DFT-r2SCAN predicts that ReSi7O16 (P1, triclinic) has a formation energy of -2.7 eV/atom.
r2SCAN+rVV10 gives orthorhombic Ba2In2O5 a formation energy of -2.4 eV/atom.
r2SCAN+rVV10 predicts that NbTe2 (P63/mmc, hexagonal) has a formation energy of -0.5 eV/atom.
DFT-r2SCAN predicts that MnCo3 (Fm-3m, cubic) has a formation energy of -0.1 eV/atom.
DFT-r2SCAN predicts that hcp Eu (P63/mmc, hexagonal) has a formation energy of 0.0 eV/atom.
DFT-r2SCAN gives V2Cr2C3 (Cmcm, orthorhombic) a formation energy of -0.3 eV/atom.
DFT-r2SCAN gives La3NiZn3 (Imm2, orthorhombic) a formation energy of -0.3 eV/atom.
r2SCAN+U gives CrP3O9 (P-6c2, hexagonal) a formation energy of -2.4 eV/atom.
DFT-HSE06 predicts that LaPS (Pnma) has a formation energy of -1.9 eV/atom.
r2SCAN+rVV10 gives CsSnSe3 (P-1) a formation energy of -0.8 eV/atom.
DFT-r2SCAN predicts that Ta2Au (P42/mnm, tetragonal) has a formation energy of -0.1 eV/atom.
r2SCAN+rVV10 gives BiAsSe3 (R3m, rhombohedral) a formation energy of -0.2 eV/atom.
r2SCANh predicts that Be8Ge8SbAs3P12 (C2) has a formation energy of -0.3 eV/atom.
DFT-r2SCAN predicts that Hf6Al7 (R-3m, rhombohedral) has a formation energy of -0.5 eV/atom.
DFT-r2SCAN gives BaIr2Zn2 (I4/mmm, tetragonal) a formation energy of -0.3 eV/atom.
DFT-r2SCAN predicts that K4TeO5 (I4) has a formation energy of -1.6 eV/atom.
DFT-r2SCAN predicts that Ti12Al12Si12H (Amm2, orthorhombic) (NM calculation) has a formation energy of -0.5 eV/atom.
DFT-r2SCAN predicts that AgZn2Al (Pmm2, orthorhombic) has a formation energy of 0.0 eV/atom.
DFT-r2SCAN predicts that ZrMn6GaGe5 (P-6m2) has a formation energy of -0.3 eV/atom.
DFT-r2SCAN predicts that Li5Cu2Ni3O10 (P-1) has a formation energy of -1.4 eV/atom.
r2SCAN+rVV10 predicts that TlCu3S2 (C2/m, monoclinic) has a formation energy of -0.3 eV/atom. Measurements on it find a formation enthalpy of -159 kJ/mol, or -0.275 eV/atom (298 K, EMF).
DFT-r2SCAN predicts that Ba7PbBi2O2 (I4/mmm, tetragonal) has a formation energy of -1.7 eV/atom.
DFT-r2SCAN predicts that ordered PtSe0.25S0.75 (P-4m2, tetragonal) has a formation energy of -0.5 eV/atom.
DFT-r2SCAN gives MgTaN2 (R-3m, rhombohedral) a formation energy of -1.3 eV/atom.
vdW-DF3-opt2 predicts that A7 P has a formation energy of 0.0 eV/atom. Experimentally, P (red) has a formation enthalpy of -17.6 kJ/mol (298.15 K).
DFT-r2SCAN gives TiAl3-type Pd3In a formation energy of -0.5 eV/atom.
HSE06+D3 gives TlTaSe3 (Pnma, orthorhombic) a formation energy of -0.7 eV/atom.
HSEsol gives YSc7In8Se16 (C2/m, monoclinic) a formation energy of -1.4 eV/atom.
DFT-r2SCAN predicts that MnP-type ZrTe (Pnma) has a formation energy of -1.0 eV/atom.
DFT-r2SCAN gives Ti2TaMo2 (R-3m, rhombohedral) a formation energy of -0.1 eV/atom.
DFT-r2SCAN predicts that NaHo9Si6O26 (P3, trigonal) has a formation energy of -3.6 eV/atom.
HSE06+D3 gives Hg3SnO2F6 (P-3m1, trigonal) a formation energy of -1.6 eV/atom.